Compound  Symmetry  Theory  Volume [Å^3/atom]  lab value
Ba2MnTcO6  #58  r2SCAN+U  14.4  -
BaF2  #4  PBE  20.1  BaF2 (Fm-3m): volume 19.86 Å³/atom (diffraction)
CaYScO4  #74  PBE  14.8  -
WMoSe2I2  #44  r2SCAN  24.8  -
Ba6Ni5O16  #8  r2SCAN+U  14.6  -
As4S7  #1  r2SCAN+D4  30.0  -
Pd3Pb2As  Cmc21  r2SCAN  20.1  volume 19.69 Å³/atom (diffraction)
HfO2  C2/m  r2SCAN  17.3  HfO2 (P21/c): volume 11.53 Å³/atom (diffraction)
LiTlSr2O4  I4/mmm  r2SCAN  15.2  -
Ba2YAlSe5  P21/m  r2SCAN+rVV10  29.9  -
PtAlSi  #62  r2SCAN  15.6  -
Th2Ta5N9  P4/mmm  r2SCAN  13.1  -
V6PdSi  #200  r2SCAN  13.3  -
Pb2OsI6  P21/c  r2SCAN+rVV10  34.1  -
LaPS  #62  r2SCAN  22.9  -
Ca2CoNbO6  #14  r2SCAN  11.0  -